Relaxed structures from a DFT study of interstitial Ni in GeSe (Pnma)

They can include metastable forms and reference structures, such as a clean host or a free molecule. Learned potentials proposed many of the starting structures, and made any amorphous part.

A periodic cell (Ge24NiSe24, charge +2, atomic moments summing to 1.7 μB), relaxed in r2SCAN+rVV10 with forces of up to 0.12 eV/Å left:
49
Lattice="0 -3.7969 -9.0978 0 -11.3908 0 -10.9665 0 -4.5489" pbc="T T T"
Ge -9.794 -14.235 -13.064
Ge -9.792 -6.624 -13.047
Se -9.303 -12.18 -11.473
Se -9.306 -8.635 -11.434
Se -9.355 -4.724 -11.397
Ge -6.779 -12.307 -10.892
Ge -6.753 -8.423 -10.894
Ge -6.828 -4.668 -10.906
Ni -10.709 -10.455 -10.26
Ge -1.388 -12.354 -9.574
Ge -1.335 -8.603 -9.613
Ge -1.28 -4.782 -9.616
Se -6.976 -10.383 -9.19
Se -7.113 -6.579 -9.194
Se -7.164 -2.782 -9.213
Se -3.894 -12.458 -9.137
Se -3.86 -8.547 -9.148
Se -3.748 -4.8 -9.003
Ge -9.581 -6.618 -8.669
Ge -9.627 -2.815 -8.636
Ge -9.337 -10.413 -8.404
Ge -4.625 -10.502 -7.651
Ge -4.157 -6.724 -7.388
Ge -4.162 -2.9 -7.365
Se -9.28 -4.714 -6.988
Se -9.258 -12.315 -6.874
Se -1.869 -10.467 -6.942
Se -9.227 -8.49 -6.905
Se -1.656 -6.692 -6.723
Se -1.644 -2.859 -6.744
Ge -6.804 -4.628 -6.316
Ge -6.758 -8.525 -6.225
Ge -6.812 -12.278 -6.115
Ge -1.406 -12.284 -5.214
Ge -1.427 -8.648 -5.185
Ge -1.308 -4.761 -5.023
Se -7.087 -6.565 -4.664
Se -3.762 -12.382 -4.467
Se -7.261 -10.365 -4.5
Se -3.765 -4.795 -4.477
Se -7.267 -2.828 -4.543
Se -3.79 -8.637 -4.433
Ge -9.563 -6.598 -4.183
Ge -4.074 -6.693 -2.79
Ge -4.054 -2.919 -2.775
Ge -4.078 -10.533 -2.732
Se -1.615 -10.478 -2.158
Se -1.619 -6.703 -2.206
Se -1.592 -2.878 -2.205
